{"formula": "Si₉C₈As", "sg": "Cm", "case": "dopants close together", "xc": "GFN1-xTB (tight binding)", "pair binding energy (negative = bound) [eV]": -1.791}
{"formula": "HfTiCo2Sb2", "sg": "R3m", "xc": "PBEsol", "calculated widest DOS gap near the Fermi level E_F [eV]": 1.112, "calculated E_gap (HOMO-LUMO) [eV]": 1.112}
{"formula": "Bi2InSbTe6", "sg": "Pm", "case": "sheet, 1 layer", "xc": "PBE+D3(BJ)", "harmonic mean of the directional hole effective masses [m0]": 0.323}
{"formula": "hcp Pb(0001)", "case": "11.7-Å-thick slab", "xc": "PW91", "DOS within ~0.2 eV of E_F [states/eV per atom]": 0.524}
{"formula": "Sn₃ZnO₄", "sg": "Amm2", "case": "freestanding sheet, 2-layer-thick film", "xc": "HSE06@PBE", "calculated direct gap E_g,dir [eV]": 2.465}
{"formula": "spinel Zn₂SnO₄", "sg": "Fd-3m", "case": "neutral V_Zn center, supercell size: 28 atoms", "xc": "PBE+D3", "total spin moment per cell [μ_B]": 2, "largest local spin magnetic moment μ_spin [μ_B]": 0.195}
{"formula": "CoPdNi₂", "sg": "C2/m", "xc": "MACE-MPA-0 (machine-learned potential)", "lowest q = 0 optical phonon frequency ν_opt (minus sign if imaginary) [cm^-1]": 122.4}
{"formula": "willemite-II Si3N4", "sg": "I-43d", "case": "O substituting for N, 1 in 16", "xc": "PBE", "remark": "doubtful: it includes the strain energy of another functional's geometry", "substitutional energy [eV]": 0.76}
{"formula": "ordered CdS₀.₅Se₀.₅(11-20)", "sg": "P3m1", "case": "4.3-Å-thick slab", "xc": "HSE06@PBE", "ionization energy [eV]": 6.65}
{"formula": "ordered CdS₀.₈Se₀.₂(11-20)", "sg": "R3m", "case": "8.5-Å-thick slab", "xc": "HSE06@PBE", "calculated band-gap energy [eV]": 2.39}
{"formula": "hexagonal diamond Si", "case": "neutral Siᵢ center, 36-atom simulation cell, with respect to the elemental phases", "xc": "r2SCAN", "E_f [eV]": 3.94}
{"formula": "Cu₆GaSn", "sg": "P-6m2", "case": "neutral Ga_Cu center (site 1 of 2), supercell size: 24 atoms", "xc": "vdW-DF-cx", "DOS within ~0.4 eV of E_F [states/eV per atom]": 0.263}
{"formula": "Ti₃Se₄", "sg": "P6₃/m", "case": "Te_Se center (4-fold site), sublattice concentration 1/16", "xc": "r2SCAN", "substitutional energy [eV]": 0.91}
{"formula": "In₄AlGaAs₆", "sg": "Cm", "xc": "r2SCAN", "a [Å]": 7.303, "lattice parameter b [Å]": 12.63, "lattice parameter c [Å]": 7.303}
{"formula": "4H-SnS2", "sg": "P63mc", "case": "sheet, 2 layers", "observed": "bulk SnS2 (4-layer polytype, P63mc): band gap = 2.22 eV (optical absorption)", "xc": "HSE06@PBE", "calculated band-gap energy [eV]": 2.23}
{"formula": "ordered W₀.₅Mo₀.₅N", "sg": "Pmm2", "case": "Sb_W center, 12.5% Sb doping", "xc": "PBE", "a [Å]": 2.899, "lattice parameter b [Å]": 2.939, "lattice parameter c [Å]": 5.004, "mean dopant–neighbour distance over the 6 closest atoms [Å]": 2.406, "change in cell volume per atom [%]": 3.487}
{"formula": "Ta₃CN₂", "sg": "Amm2", "case": "Bi_Ta center (3-fold site), 16.7% Bi doping", "xc": "PBE", "DOS within ~0.4 eV of E_F [states/eV per atom]": 0.355}
{"formula": "BeVMn", "sg": "Ama2", "xc": "MACE-MPA-0 (machine-learned potential)", "B_0 [GPa]": 184}
{"formula": "ordered In₀.₅Al₀.₅As₀.₅P₀.₅", "sg": "Pmm2", "case": "neutral P_As center, supercell size: 32 atoms", "xc": "HSE06@PBE", "calculated widest DOS gap near the Fermi level E_F [eV]": 1.828, "calculated E_gap (HOMO-LUMO) [eV]": 1.828}
{"formula": "NbSi₃C₄", "sg": "P3m1", "case": "vanadium incorporated on the Nb sublattice, sublattice concentration 1/4", "xc": "r2SCAN", "a [Å]": 3.121, "lattice parameter c [Å]": 10.56, "mean dopant–neighbour distance over the 4 closest atoms [Å]": 1.979, "change in cell volume per atom [%]": -1.391}
{"formula": "Mg5Cd2O7", "sg": "C2/m", "case": "neutral O vacancy (site 4 of 4), 42-atom cell", "xc": "HSE06@PBE", "calculated widest DOS gap near the Fermi level E_F [eV]": 2.960, "calculated E_gap (HOMO-LUMO) [eV]": 2.960}
{"formula": "BP", "sg": "R-3m", "case": "(11-20) surface, 6.4 Å film", "observed": "BP (F-43m): smallest direct gap = 4.25 eV (film, photo- and electroreflectance)", "xc": "HSE06", "calculated direct gap E_g,dir [eV]": 1.313}
{"formula": "NbSeSBr2", "sg": "Cm", "xc": "PBE+D3(BJ)", "harmonic mean of the directional hole effective masses [m0]": 1.664, "Voigt–Reuss–Hill shear modulus [GPa]": 15.48, "Hill-averaged Young's modulus [GPa]": 38.79, "highest phonon frequency at q = 0 for the cell used in the calculation [cm^-1]": 464.6, "mixing energy relative to NbSe₂Br₂ and NbS₂Br₂ in the C2/m structure [meV/atom]": 4.716, "Poisson's ratio (Voigt–Reuss–Hill average)": 0.253}
{"formula": "Na3As-type Na₃Sb(0001)", "case": "14.2-Å-thick slab", "observed": "Na3Sb (P63/mmc): electron affinity = 2.1 eV", "xc": "PBE", "electron affinity χ [eV]": 2.25}